Compound; Symmetry; experiment; Theory; Cell volume per atom [Å³ per atom]
Ni6Ag3Cd2In13; Amm2, no. 38; -; r2SCAN; 19
CsLiB2C14; Amm2; -; r2SCAN; 12
beta-NaFeO2-type MgSiN2; -; -; r2SCAN; 11
La4CrTiRu2O12; P2_1/c, no. 14; -; r2SCAN; 12
Al3TiN4; Pmn2_1, no. 31; -; r2SCANh; 11
Sc4O4(OH)2Se; R-3m; -; vdW-DF-cx; 11
LiSrAs; P-6m2, no. 187; LiSrAs (Pnma): volume = 23.13 Å³/atom (295 K, diffraction); r2SCAN; 24
Li3NbO4; I-42m; Li3NbO4 (C2/m): volume = 9.39 Å³/atom (20 K, diffraction); r2SCAN; 11
Ru4AlSi3; P4/mmm, no. 123; -; r2SCAN; 12
Cu5Ga5O10N2; P2/m; -; r2SCAN+U+rVV10; 12
LuIr3Sn2; Imma, no. 74; -; r2SCAN; 20
La10Zn6O21; P2_1, no. 4; -; r2SCAN+U; 14